Task: estimate the r2SCAN result for P1 S1 Se1 (Fdd2).
Answer: average volume per atom 27.3 Å³ per atom

Q: What does PBE give for B1 Co1 Fe2 (Pnma)?
A: The average volume per atom is 9.7 Å³ per atom.

Task: estimate the r2SCAN result for C1 Th8 (Fm-3m).
Answer: average volume per atom 29.6 Å³ per atom

Q: What does r2SCAN give for Ga2 Hf1 O5 (Cmcm)?
A: The average volume per atom is 12.0 Å³ per atom.

Task: estimate the r2SCAN result for Ni2GaGe (P21).
Answer: average volume per atom 12.4 Å³ per atom

Task: estimate the HSE06+D3 result for Au1 Na1 Te1 (P6_3/mmc).
Answer: average volume per atom 23.7 Å³ per atom
In the lab, it shows a volume of 25.54 Å³/atom (diffraction).

Task: estimate the HSEsol result for I4 Li3 Tl1 (I-42m).
Answer: average volume per atom 32.7 Å³ per atom

Q: What does r2SCAN give for LiPO3 (C2/c)?
A: The average volume per atom is 10.4 Å³ per atom.
In experiments on LiPO3 (P21/c), the volume is 11.91 Å³/atom (diffraction).

Task: estimate the r2SCAN result for Ir1 Li4 O4 (I4/m).
Answer: average volume per atom 10.4 Å³ per atom

Task: estimate the r2SCAN result for Co2 Cr1 Si2 Ti1 (I-42d).
Answer: average volume per atom 13.2 Å³ per atom

Q: What does r2SCAN give for lithium zinc germanate (Li2ZnGeO4) (Pmn2_1)?
A: The average volume per atom is 10.7 Å³ per atom.

Task: estimate the r2SCAN result for KCo4InAs4 (P4/mmm).
Answer: average volume per atom 18.8 Å³ per atom